TaHfC2 [R-3m], substitutional scandium on the tantalum site, 14.3% Sc
functional: SCAN
electronic density of states near the Fermi level (within about 0.4 eV): 0.220 states/eV per atom

cubic GaSb, (110) face, 11.0 Å film
functional: r2SCAN meta-GGA
CBM depth below vacuum: 4.02 eV
measured: electron affinity 4.06 eV (single crystal, (110) face, photoelectric threshold minus gap)

InGaSSe [P3m1], sheet, 1 layer
functional: PBE+D3
E_f: -0.53 eV per atom

Ag2Ti2SiGe [Pmn21]
functional: PET-OMat-S (machine-learned potential)
remark: without LO-TO splitting
highest-frequency Γ mode without LO–TO splitting: 337 1/cm

Cd5S3SeTe [Cm], neutral selenium on the sulfur site (site 2 of 3), 30-atom cell, from the pure elements
functional: r²SCAN+SOC
remark: doubtful: it includes the strain energy of another functional's geometry
formation enthalpy: 0.15 eV

SiC3 [P-4m2]
functional: DFT (PBEsol)
max. Γ phonon freq. (computed cell): 1051 1/cm

AgBP2S6 [C2], atomically thin sheet, 2 layers
functional: r²SCAN+rVV10
IP: 5.90 eV

MoN [P63/mmc], neutral Mo vacancy (site 1 of 2), 32-atom cell, N-rich
functional: DFT (PBEsol)
formation enthalpy: 0.20 eV

wolframite-type MoMnO4 [P2/c], (001) face, 9.9 Å film
functional: LDA+U
remark: not the ground state
largest on-site spin moment: 4.536 Bohr magnetons

Al4AsP3 [Cm]
functional: PET-OMat-S (machine-learned potential)
longitudinal sound velocity v_l (polycrystalline): 7.180 km s⁻¹
transverse acoustic velocity v_T in polycrystalline form: 4.090 km s⁻¹
Debye temperature from elastic constants: 486.6 K

Au4Ga7Al [Amm2], neutral Au vacancy (next to 2 Al and 6 Ga), 24-atom cell, from the pure elements
functional: DFT (PBEsol)
formation enthalpy: 1.80 eV

PbSb2O6 [P-31m]
functional: AM05
calculated band-gap energy: 1.93 eV
measured: optical gap 3.54 eV (taking the edge as indirect, at an unstated temperature, by diffuse reflectance, on a powder)